Calculated properties

With hybrid DFT (HSE06), we obtain for wurtzite MgO a calculated Eg of 5.1 eV. Experimentally, MgO (magnesia, Fm-3m) has a band gap of 7.8 eV.
Calculations on WAsI (P-6m2) with revPBE (remark: doubtful: it includes the strain energy of another functional's geometry) yield a heat of formation of 0.6 eV per atom.
Calculations on β-tridymite SiO2 (P6_3/mmc) (-1.6% biaxial strain in the (10-10) plane) with DFT (PBE) yield a calculated Eg of 5.3 eV. Experimentally, unstrained SiO2 (amorphous, fused silica) has a band gap of 9.0 eV (298 K).
Calculations on Ga3Li (Pm-3m) (-0.8% biaxial strain in the (111) plane) with DFT (PBE) yield a lattice parameter a of 4.073 Å, a crystal density of 5.310 g/cc, a nearest-neighbor distance averaged over all atoms of 2.863 Å, a shortest Li–neighbor distance in the first coordination shell of 2.863 Å, a longest Li–X distance (X = first-shell neighbor) of 2.897 Å and an εzz (z normal to the (111) plane) of 0.949 %.
With DFT (PBE), we obtain for Fe6CoPd (Amm2) a density of states within about 0.2 eV of the Fermi energy of 0.760 states/eV per atom, a spin polarization around the Fermi energy of -50.20 % and a maximum local spin moment of 2.708 μB.
Calculations on Pb4S3Se (Pm) with PET-OMAD-S (machine-learned potential) (remark: doubtful; without LO-TO splitting) yield a highest phonon wavenumber at q = 0 (without LO–TO splitting) of 101 cm-1.
Calculations on epsilon-FeSi with CHGNet 0.3.0 (machine-learned potential) yield an atomic volume of 11 Å3/atom.
Calculations on In4NAs3 (Cmmm) with GFN1-xTB (tight binding) yield an atomic volume of 18 Å3/atom.
With DFT (PBEsol), we obtain for TaNbC2 (R-3m) (-2.25% uniaxial strain along [1-100], other dimensions held) a calculated Eg of 0.0 eV.
With DFT (PBEsol), we obtain for cubic ZrO2 (Fm-3m) a lattice parameter a of 5.061 Å, a crystal density of 6.315 g/cc and a nearest-neighbor distance averaged over all atoms of 2.191 Å. When it is measured, a = 5.09 Å (diffraction) and the density is 5.89 g/cm³ (cubic, single crystal, synthetic gem cubic zirconia).
Calculations on NaLiBi2Se4 (P4mm) with mBJ yield an average electron effective mass of 0.13 m0.
With DFT (r2SCAN), we obtain for KLi2FeO3 (Cmcm) a magnetic moment per atom of 0.0 μB per atom.